DFT results

[HSE06+D3] B20 FeGe [P213]: average volume per atom = 13.2 Å3/atom [measured: volume = 12.89 Å³/atom (diffraction)]